According to GW (G0W0 from PBE), GaAlO3 (space group R32) has a calculated E_g^dir of 6.479 eV. As measured, GaAlO3 (alloy, R-3c) has a band gap of 6.45 eV (film, XPS energy-loss onset).
At the GW (G0W0 from LDA) level, MoSTe (space group P-3m1) shows a calculated E_g^dir of 1.683 eV.
According to HSE06@PBE, Sr3ReH7 (space group P63/mmc) has a calculated E_g^dir of 1.848 eV.
At the LDA level, SnHfSiO6 (space group P2) (uniaxially strained by +1.5% along [010]) shows a calculated E_g^dir of 3.427 eV.
At the GGA-PBE level, SnSiC2 (space group P3m1) (-1.5% biaxial strain parallel to (0001)) shows a calculated E_g^dir of 2.208 eV.
According to B3LYP, KAg3Se2 (space group C2/m) has a calculated E_g^dir of 1.258 eV.
According to LDA, ScInN2 (space group R-3m) has a calculated E_g^dir of 2.292 eV.
According to GW (G0W0 from PBE), rhombohedral BaTiO3 has a calculated E_g^dir of 4.269 eV. When BaTiO3 (tetragonal, P4mm) is measured, the smallest direct gap is 3.05 eV (single crystal, 298 K, from k^2 extrapolation, optical absorption edge).
According to PBE+D3(BJ), KNaH2O2 (space group Pm) (lattice fixed to that of RbNaH2O2) has a calculated E_g^dir of 2.684 eV.
At the GW (G0W0 from PBE) level, Sb2Se2Te (space group R3m) (+1.5% biaxial strain parallel to (0001)) (remark: doubtful: the step to a band edge, which was taken from another method's bands, may not hold here) shows a calculated E_g^dir of 0.182 eV.
At the GFN1-xTB (tight binding) level, GeSi5C6 (space group P3m1) (lattice fixed to that of SnSi5C6) shows a calculated E_g^dir of 3.034 eV.
At the GLLB-SC level, a freestanding sheet of AsScS3 shows a calculated E_g^dir of 2.599 eV.